LiBe5H11 [P21/c]
functional: r2SCAN
heat of formation: -0.13 eV per atom

Mn$_{2}$MoO$_{6}$ [P4$_{2}$/mnm]
functional: r2SCAN+rVV10
V/N: 10.3 Å³ per atom

Pb$_{2}$LuSbO$_{6}$ [Fm$\bar{3}$m]
functional: DD-r2SCANH with spin-orbit coupling
lowest direct band-to-band transition energy minus band gap in DD-r2SCANH: 0.00 eV

LaNbO$_{4}$ [I4$_{1}$/amd]
functional: HSE06
theoretical minimum direct energy gap: 5.84 eV
expt.: LaNbO4 (C2/c): optical gap = 4.35 eV (from a fit that allows for excitons, at an unstated temperature, by diffuse reflectance, on a powder)